r²SCAN-L run on tetragonal AuHf₄Ir (space group P4/mmm) finished: atomic volume = 19.6 Å^3/atom
PET-OMat-S (machine-learned potential) run on tetragonal Al₂B₃N₅ (space group I4̄m2), at a pressure of 2.5 GPa finished: atomic volume = 7.6 Å^3/atom
LDA run on AgAuCl4 (space group C2/c), +2% biaxial strain in the (001) plane finished: atomic volume = 21.8 Å^3/atom [experiment: unstrained AgAuCl4 (C2/c): volume 24.88 Å³/atom (diffraction)]
r²SCAN+SOC run on tetragonal PtTa₂V (space group P4/mmm) finished: atomic volume = 16.1 Å^3/atom
r²SCAN+D3(BJ)-ATM run on K2CdTiO4 (space group I-4) finished: atomic volume = 17.0 Å^3/atom
LDA run on orthorhombic NbSi₆TaW (space group Fmm2) finished: atomic volume = 13.8 Å^3/atom
PBEsol run on CaF2-type Al₂Pt finished: atomic volume = 17.1 Å^3/atom [experiment: volume 17.20 Å³/atom (diffraction)]
HSE06 run on CoPt3 (space group C2/m), +2.4% biaxial strain in the (001) plane finished: atomic volume = 15.1 Å^3/atom [experiment: unstrained CoPt3 (Pm-3m): volume 14.06 Å³/atom (diffraction)]
r²SCAN+SOC run on CrB-type BNb (space group Cmcm) finished: atomic volume = 11.4 Å^3/atom [experiment: volume 11.39 Å³/atom (diffraction)]
HSE06 run on TiNiPd2 (space group P4/mmm), at 6 GPa finished: atomic volume = 13.2 Å^3/atom
r²SCAN run on rhombohedral ordered W₀.₇₅Mo₀.₂₅ (space group R3̄m) finished: atomic volume = 15.8 Å^3/atom
WC run on cubic Cl₆K₂Si (space group Fm3̄m) finished: atomic volume = 24.7 Å^3/atom
B3LYP+SOC run on monoclinic ordered CdSnAs₀.₅Sb₁.₅ (space group C2) finished: atomic volume = 35.0 Å^3/atom
WC run on trigonal CdS₄Se₂Zn₅ (space group P3m1), at a pressure of 1 GPa finished: atomic volume = 20.8 Å^3/atom
PBEsol run on tetragonal AgSi₃Sr (space group I4mm) finished: atomic volume = 19.2 Å^3/atom
PBEsol run on orthorhombic AgAuPdZr (space group Pmmm) finished: atomic volume = 17.4 Å^3/atom
HSE06 run on orthorhombic ordered ZrTaSi₀.₅Ge₀.₅ (space group Imma), +2% equibiaxial strain in (001) finished: atomic volume = 18.8 Å^3/atom
PBEsol+U run on Cu2AlGaS2Se2 (space group C2) finished: atomic volume = 19.8 Å^3/atom
r²SCAN run on tetragonal BaGa₂Mg₄Si (space group P4/mmm) finished: atomic volume = 23.9 Å^3/atom
PBEsol run on orthorhombic Ge₄Lu₂Mn₃Ni (space group C222) finished: atomic volume = 15.5 Å^3/atom
PET-OMat-S (machine-learned potential) run on tetragonal CuRu₂ (space group I4/mmm) finished: atomic volume = 13.4 Å^3/atom
HSE12s run on orthorhombic Ag₂HgPbS₂Se₂ (space group Fmm2) finished: atomic volume = 27.3 Å^3/atom
PET-OMat-S (machine-learned potential) run on tetragonal AlB₂N₃ (space group I4̄m2), +0.5% equibiaxial strain in (001) finished: atomic volume = 7.4 Å^3/atom
LDA run on rhombohedral ordered Hg₀.₈Zn₀.₂S₀.₈Se₀.₂ (space group R3m) finished: atomic volume = 23.7 Å^3/atom